Simulation summary

Mn2SiO4 (Pnma, #62) by r2SCAN => lattice constant a 10.535 Å, lattice constant b 6.250 Å, lattice constant c 4.893 Å; vs expt.: a = 10.599, b = 6.253, c = 4.901 Å (neutron powder diffraction, on the paper's own axes)
NbSbO4 (Pna21) by LDA => volume 13.0 Å³/atom; vs expt.: volume = 13.47 Å³/atom (diffraction)